Computed values

(110)-oriented vacancy-ordered double perovskite cesium hexabromoplatinate surface, slab thickness = 11.7 Å by PBE → E_vac − E_CBM 4.91 eV
hexagonal boron phosphide (BP) in P6_3/mmc, no. 194, 2D slab, layer count 2 by HSE06 → E_vac − E_CBM 4.69 eV
rhombohedral Mo2Ta2O11 in R-3m, no. 166, 2D slab, layer count 1 by PBE+D3(BJ) → E_vac − E_CBM 5.89 eV
monoclinic arsenic triselenide (As2Se3) in C2/m, no. 12, 2D slab, layer count 4 by LDA → E_vac − E_CBM 4.54 eV
Bi2O2Se in I4/mmm, (101) surface, 11.1 Å film by HSE06@PBE → E_vac − E_CBM 3.00 eV
cubic magnesium oxide (MgO) in Fm-3m, no. 225, (110) surface plane, slab thickness = 10.4 Å by PBEsol → E_vac − E_CBM 2.55 eV; vs experiment: MgO (Fm-3m): electron affinity = 1 eV
orthorhombic ZnGeN2 in Pna21, (010) surface, 9.6 Å film by MS2 → E_vac − E_CBM 4.31 eV
monoclinic Sn4Se3S5 in Cm, no. 8, 2D slab, layer count 1 by PBE+D3(BJ) (remark: doubtful) → E_vac − E_CBM 5.29 eV
α-platinum dioxide in P-3m1, no. 164, 2D slab, layer count 4 by PBEsol → E_vac − E_CBM 5.54 eV
WMoSe3Te, sheet by optB86b-vdW (remark: doubtful) → E_vac − E_CBM 4.18 eV
(11-20)-oriented trigonal Si2GeSn surface in P3m1, no. 156, 8.2 Å film with H-terminated surfaces by AM05 → E_vac − E_CBM 3.19 eV
(10-10)-oriented hexagonal VGaC2 surface in P6_3mc, no. 186, slab thickness = 11.4 Å by PBE → E_vac − E_CBM 3.64 eV
germanium dioxide (GeO2), slab cut parallel to the (101) plane, thickness ≈ 7 Å, S substituted for the outermost O by LAK → E_vac − E_CBM 4.88 eV
monoclinic zirconium titanate (ZrTiO4) in P2/c, no. 13, (001) surface plane, slab thickness = 5.2 Å by PBE → E_vac − E_CBM 3.22 eV
(110)-oriented orthorhombic PdCdO2 surface in Pmna, no. 53, slab thickness = 3.5 Å by r2SCAN → E_vac − E_CBM 4.77 eV
Al2O3, (0001) film, about 13 Å thick, with Sc for the outermost Al by LDA → E_vac − E_CBM 1.24 eV
In2GaSe3 in P1, sheet, 2 layers by HSE06@PBE → E_vac − E_CBM 4.09 eV
KLaHf2O6 in Imm2, (100) surface, 8.8 Å film by PBEsol (remark: doubtful: the cells may differ in a second way, such as a distortion that only some of them made, so their differences needn't come from the stated change) → E_vac − E_CBM 2.40 eV
Al3Ga2InTe6, 2D slab by PBE (remark: doubtful) → E_vac − E_CBM 3.37 eV
(100)-oriented tetragonal SiGeC2 surface in P-4m2, no. 115, 11.0 Å film with H-terminated surfaces by r2SCAN → E_vac − E_CBM 2.63 eV
(110)-oriented zinc blende gallium arsenide surface, slab thickness = 18.1 Å by r2SCAN → E_vac − E_CBM 4.01 eV; vs experiment: electron affinity = 4.07 eV (single crystal, (110) face, photoelectric threshold minus gap)
hexagonal Na3P in P63/mmc, (0001) surface, 4.4 Å film by PBEsol → E_vac − E_CBM 2.12 eV
(11-20)-oriented 2H-SiGe surface, 7.8 Å film with H-terminated surfaces by LDA → E_vac − E_CBM 3.35 eV
beta-indium monoselenide in P6_3/mmc, no. 194, 2D slab, layer count 2 by r2SCAN+D3(BJ) → E_vac − E_CBM 4.47 eV; vs experiment: InSe (layered, R3m): electron affinity = 4.45 eV (few layers)